Computed values

crystal & symmetry & system & expt. & functional & result \\
\hline
AgCuZnSiSe$_4$ & I-4 & +0.5% biaxial strain parallel to (100) & - & HSE06 & calculated direct gap E$_g$,dir 1.429 eV; E(ε) − E(0) 0.252 meV/atom; mean in-plane stress σ$_∥$ (positive = tensile) 0.345 GPa \\
Y2Se3 & C2/m & +3% biaxial strain in the (001) plane, other dimensions held & - & PBEsol & calculated direct gap E$_g$,dir 1.583 eV \\
LiRhS$_2$ & R-3m & - & - & SCAN & calculated direct gap E$_g$,dir 1.495 eV \\
LaCuSnS$_3$ & P2$_1$/m & +2% biaxial strain parallel to (001) & - & r2SCANh & calculated direct gap E$_g$,dir 2.388 eV \\
Cu$_3$Al$_3$SeS$_5$ & P31m & - & - & HSE06 & calculated direct gap E$_g$,dir 0.622 eV \\
KInC2O6 & R-3 & +1.6% biaxial strain in the (0001) plane & - & HSE06 & calculated direct gap E$_g$,dir 5.811 eV; E(ε) − E(0) 2.579 meV/atom; mean in-plane stress σ$_∥$ (positive = tensile) 1.958 GPa \\
KCaI2Br & P1 & +3% biaxial strain in the (001) plane, other dimensions held & - & evGW0@r2SCAN & calculated direct gap E$_g$,dir 6.461 eV \\
α-plumbous oxide & P4/nmm & +1.6% [100] uniaxial strain, lateral dimensions fixed & unstrained PbO (P4/nmm): smallest direct gap 2.84 eV (300 K, optical absorption) & CAM-B3LYP & calculated direct gap E$_g$,dir 5.904 eV \\
rubidium hexafluoridobromate(V) (RbBrF$_6$) & R-3m & +3% biaxial strain parallel to (10-10) & - & TPSSh & calculated direct gap E$_g$,dir 5.027 eV \\
LaPtBiO6 & P312 & - & - & r2SCAN+rVV10 & calculated direct gap E$_g$,dir 2.078 eV \\
beta-trisilicon tetranitride & - & - & Si3N4 (cubic spinel, Fd-3m): band gap 4.8 eV (powder, soft X-ray absorption and emission spectroscopy) & N12-SX & calculated direct gap E$_g$,dir 6.309 eV \\
K$_4$OCl$_2$ & I4/mmm & - & - & DD-RSH-CAM & calculated direct gap E$_g$,dir 4.428 eV \\